First-principles data

tetragonal AuAlTi₂O₆ (No. 123), at 3 GPa | MACE-MPA-0 (machine-learned potential) | average volume per atom: 10.9 Å³ per atom
C4HN5 (P21/c), at 6 GPa | rVV10 | average volume per atom: 10.0 Å³ per atom [measured: C4HN5 (P21/c) at ambient pressure: volume = 12.72 Å³/atom (200 K, diffraction)]
hexagonal magnesium indium sulfide (No. 186), -1% uniaxial strain along [1-100] | SevenNet-l3i5+D3(BJ) (machine-learned potential) | average volume per atom: 23.4 Å³ per atom [measured: unstrained MgIn2S4 (Fd-3m): volume = 21.80 Å³/atom (diffraction)]
tetragonal MnCoNbSi₂ (No. 119) | LDA (remark: not the ground state; doubtful) | average volume per atom: 12.6 Å³ per atom
Mo5Ru (P4/mmm) | r2SCAN | average volume per atom: 15.4 Å³ per atom
hexagonal rhenium diboride (No. 194) | PET-OMAD-S (machine-learned potential) | average volume per atom: 8.8 Å³ per atom
tetragonal Ba₂HfSe₄ (No. 139) | MACE-MPA-0 (machine-learned potential) | average volume per atom: 31.6 Å³ per atom
Nb3TiSi2Sn2 (P-6m2) | PET-OMat-S (machine-learned potential) | average volume per atom: 19.3 Å³ per atom
monoclinic C₄H₁₂CuN₂O₄ (No. 14) | SevenNet-0+D3(BJ) (machine-learned potential) | average volume per atom: 8.5 Å³ per atom [measured: volume = 8.71 Å³/atom (295 K, diffraction)]
rhombohedral ordered Cd₀.₃₇₅Hg₀.₆₂₅Te (No. 160) | Stillinger-Weber (force field) | average volume per atom: 33.8 Å³ per atom
tetragonal Y₂CuZn₄Ga₃ (No. 115) | PET-OMat-S (machine-learned potential) | average volume per atom: 18.1 Å³ per atom
orthorhombic Nb₂VNi (No. 40), +1.6% uniaxial strain along [010] | HSE06 | average volume per atom: 15.0 Å³ per atom
monoclinic PtLi₅ (No. 12) | optPBE-vdW | average volume per atom: 16.3 Å³ per atom
Pt9LiAg2 (P-3m1) | r2SCAN | average volume per atom: 15.2 Å³ per atom
rhombohedral ordered Cs₀.₇₅K₀.₂₅F (No. 160) | r2SCAN | average volume per atom: 25.8 Å³ per atom
tetragonal CaPd₂Sn₂ (No. 139) | PBEsol | average volume per atom: 22.4 Å³ per atom